First-principles data

compound	symmetry	functional	result	expt.
MgCdSe2	P-4m2, tetragonal	MACE-MPA-0 (machine-learned potential)	bulk modulus 43 GPa	-
AgMgPS2O2	C2, monoclinic	MACE-MPA-0 (machine-learned potential)	shear modulus (Hill average) 12.24 GPa; Young's modulus (Hill average) 32.41 GPa; Poisson's ratio (Hill average) 0.324; longitudinal speed of sound in a polycrystal 3.841 km/s; transverse speed of sound in a polycrystal 1.962 km/s; elastic Debye temperature 243.8 K	-
RuAg3Cu4	P2/m	DFT-r2SCAN	density of states within about 0.2 eV of the Fermi level 0.396 states/eV per atom	-
NiAs-type magnesium sulfide	-	DFT-r2SCAN	volume 17.6 Å³ per atom	MgS (Fm-3m): volume 17.61 Å³/atom (diffraction)